hcp Zn, ε_[0001] = +1%, uniaxial
functional: GGA-PBE
average DOS within approximately ±0.2 eV of the Fermi level: 0.194 states/eV per atom
mean carrier speed at the Fermi energy: 14.63 10⁵ m/s
uniaxial normal stress (compression negative): 1.244 GPa

FeCo3S8 in R-3, No. 148, biaxially strained by +1% in the (0001) plane
functional: GGA-PBE
lattice constant a: 7.820 angstrom
unit-cell parameter c: 9.426 angstrom
ρ: 4.881 g/cc
average nearest-neighbor distance: 2.216 angstrom
smallest first-neighbour distance of sulfur: 2.126 angstrom
largest S–ligand distance in the first coordination shell: 2.318 angstrom

wurtzite AlN in P63mc, +1.2% uniaxial strain along [11-20]
functional: PET-OMat-S+D3(BJ) (machine-learned potential)
V/N: 10.5 Å³ per atom
experiment: unstrained AlN (P63mc): volume = 10.43 Å³/atom (diffraction)

SrSnO3 in Pm-3m, No. 221, under 20 GPa
functional: rigid-ion Morse (force field)
frequency of the lowest Γ-point optical mode (negative values denote imaginary frequencies): 148.6 1/cm

TaMoCo6 in P4/mmm
functional: EAM (force field)
remark: without LO-TO splitting
maximum zone-center phonon frequency (no LO-TO splitting): 290 1/cm

Mg2CdZnTe4 in Pm, No. 6
functional: PET-OMat-S (machine-learned potential)
E_f: -0.66 eV atom⁻¹

W2Mo2S3Se5 in P3m1, No. 156, biaxially strained by +0.75% in the (0001) plane
functional: GFN1-xTB (tight binding)
V/N: 18.7 Å³ per atom

Pb4STe3 in Pm
functional: GGA-PBEsol
remark: doubtful
directionally averaged hole effective mass (harmonic mean): 0.141 m_0

GeSi2O6 in C222, +1.6% biaxial strain in the (010) plane, other dimensions held
functional: PET-OMAD-S (machine-learned potential)
strain energy: 6.365 meV/atom
average in-plane stress (tensile positive): 4.254 GPa

BaAlGe in P-6m2, No. 187
functional: PBE+D3(BJ)
calculated electronic band gap: 0.00 eV
experiment: band gap = 0 eV (a metal, no gap)

Ga3PAs2 in P3m1, No. 156, biaxially strained by +1.5% in the (0001) plane
functional: GFN1-xTB (tight binding)
frequency of the lowest Γ-point optical mode (negative values denote imaginary frequencies): 47.09 1/cm

Li2PtGa in F-43m, No. 216, biaxially strained by +1.5% in the (110) plane
functional: r2SCAN meta-GGA
calculated electronic band gap: 0.00 eV

ordered Ge0.5Si1.5C3 in R3m, No. 160, under 2 GPa
functional: vdW-DF-cx
calculated electronic band gap: 0.00 eV

ordered Zr0.5Ti0.5Ge in Pmmn, No. 59
functional: PET-MAD-S 1.6 (machine-learned potential)
E_f: -0.56 eV atom⁻¹

Pb3Ge3WO12 in R3, No. 146, +2% biaxial strain parallel to (0001), zero out-of-plane strain
functional: GGA-PBEsol
remark: doubtful
directionally averaged hole effective mass (harmonic mean): 5.541 m_0

CaMgFeH6 in F-43m, No. 216, biaxially strained by -1.5% in the (110) plane
functional: GW (G₀W₀@PBE)
calculated electronic band gap: 2.65 eV

ordered Ga0.5Al0.5N in P3m1, No. 156, biaxially strained by -1.6% in the (11-20) plane
functional: GW (G₀W₀@PBE)
calculated electronic band gap: 4.03 eV

Co2HfSi2 in I4/mmm, No. 139
functional: GGA-PBEsol
lattice constant a: 3.698 angstrom
unit-cell parameter c: 9.554 angstrom
ρ: 8.959 g/cc
average nearest-neighbor distance: 2.349 angstrom
smallest first-neighbour distance of hafnium: 2.860 angstrom
largest Hf–ligand distance in the first coordination shell: 3.021 angstrom

γ-CuBr, under uniaxial strain of +1.6% in the [110] direction, other dimensions fixed
functional: BLYP
remark: without LO-TO splitting
maximum zone-center phonon frequency (no LO-TO splitting): 101 1/cm
experiment: unstrained CuBr (F-43m): highest zone-centre phonon = 138 cm⁻¹ (single crystal, 80 K, Raman)

TaIrCo2 in P4/mmm, No. 123, under 15 GPa
functional: LDA (VWN)
calculated electronic band gap: 0.00 eV

FeAs2 in Pnnm, No. 58
functional: GGA-PBE
V/N: 15.4 Å³ per atom
experiment: volume = 15.19 Å³/atom (diffraction)

ordered HfS1.75Se0.25 in R3m, No. 160
functional: AM05
CBM effective mass: 0.29 m_0

ordered PbS0.4Se0.6 in C2/m, No. 12
functional: HSE06@PBE
calculated electronic band gap: 0.58 eV

InGaAlAs3 in P3m1, No. 156
functional: PET-OMat-S (machine-learned potential)
frequency of the lowest Γ-point optical mode (negative values denote imaginary frequencies): 43.85 1/cm